Simulation summary

With GGA-PBE, we obtain for BaLa3As3S (P-6m2) a volume of 35.3 Å³ per atom.
Calculations on rock-salt SnAs with r²SCAN yield a volume of 23.8 Å³ per atom.
With GGA-PBE, we obtain for Cu2InGaO4 (P-3m1) (+0.8% biaxial strain in the (10-10) plane) a volume of 12.9 Å³ per atom.
With MACE-MPA-0 (machine-learned potential), we obtain for SnPbTe2 (R-3m) a volume of 34.1 Å³ per atom.
Calculations on corundum-type Ti2O3 (ε_[11-20] = -1%, uniaxial) with GFN1-xTB (tight binding) yield a volume of 9.4 Å³ per atom. When unstrained Ti2O3 (R-3c) is measured, the volume is 10.44 Å³/atom (diffraction).
With GGA-PBEsol, we obtain for La8Te (P-62m) a volume of 33.8 Å³ per atom.
Calculations on SnO2 (Fd-3m, cubic) with PET-OMat-S (machine-learned potential) yield a volume of 15.5 Å³ per atom. Measurements on SnO2 (P42/mnm) find a volume of 11.91 Å³/atom (diffraction).
With vdW-DF, we obtain for AuBiNH (R3m, rhombohedral) a volume of 18.0 Å³ per atom.
Calculations on Hg2PF (R3m, rhombohedral) (at 6 GPa) with GGA-PBEsol yield a volume of 17.3 Å³ per atom.
With PET-OMAD-S (machine-learned potential), we obtain for Mg2Cd2S3Se (Cmmm, orthorhombic) a volume of 19.4 Å³ per atom.
Calculations on cubic perovskite CaSnO3 (Pm-3m, cubic) with PET-OMat-S (machine-learned potential) yield a volume of 13.5 Å³ per atom. In the lab, it shows a volume of 10.97 Å³/atom (diffraction).
With LDA, we obtain for h-BN (P63/mmc, hexagonal) (biaxially strained by -0.75% in the (0001) plane) a volume of 8.6 Å³ per atom. In the lab, unstrained BN (P63/mmc) shows a volume of 9.04 Å³/atom (diffraction).
With PBE+U, we obtain for zircon-type TmVO4 a volume of 13.3 Å³ per atom. Experimentally, it has a volume of 12.66 Å³/atom (diffraction).
With revTPSS, we obtain for PbSrTi2O6 (P4/mmm, tetragonal) (at 10 GPa) a volume of 11.6 Å³ per atom.
With PBE+D3, we obtain for K2SrH2Br2 (P4/mmm) (at 8 GPa) a volume of 23.6 Å³ per atom.
Calculations on SnGe2SiO8 (P3, trigonal) with GGA-PBE yield a volume of 18.9 Å³ per atom.